Fr3CuAg2Bi2 (P-1, triclinic), P-1 order with 33% unlike pairs
functional: PET-MAD-S 1.6 (machine-learned potential)
transverse speed of sound in a polycrystal: 0.903 km/s
elastic Debye temperature: 89.11 K

Al2SiO5 (Cmcm), on the lattice of Al2TiO5
functional: PBEsol
transverse speed of sound in a polycrystal: 4.242 km/s
elastic Debye temperature: 653.5 K
measured: unstrained Al2SiO5 (Pnma): Debye temperature 809 K (single crystal, from elastic constants, mean sound speed from measured single-crystal elastic constants); unstrained Al2SiO5 (Pnnm): transverse speed of sound 5.65 km/s (Voigt average of Brillouin elastic constants of Vaughan and Weidner)

WMnFeGa (P4_222, tetragonal)
functional: MACE-MPA-0 (machine-learned potential)
transverse speed of sound in a polycrystal: 2.560 km/s
elastic Debye temperature: 361.7 K

KAlSeS (P1, triclinic)
functional: PET-OMAD-S (machine-learned potential)
transverse speed of sound in a polycrystal: 1.712 km/s
elastic Debye temperature: 188.2 K

Fe2CuCo2NiGa2 (P-4m2, tetragonal)
functional: PBEsol
transverse speed of sound in a polycrystal: 2.714 km/s
elastic Debye temperature: 403.6 K

ordered Ba0.5Sr0.25Ca0.25Te (P2/m, monoclinic)
functional: r2SCAN
transverse speed of sound in a polycrystal: 2.057 km/s
elastic Debye temperature: 199.7 K

Cu2Cr3NbS8 (R-3m, rhombohedral)
functional: PBEsol
transverse speed of sound in a polycrystal: 2.965 km/s
elastic Debye temperature: 387.9 K

ZrCo7 (P-6m2, hexagonal)
functional: PBEsol
transverse speed of sound in a polycrystal: 2.776 km/s
elastic Debye temperature: 411.8 K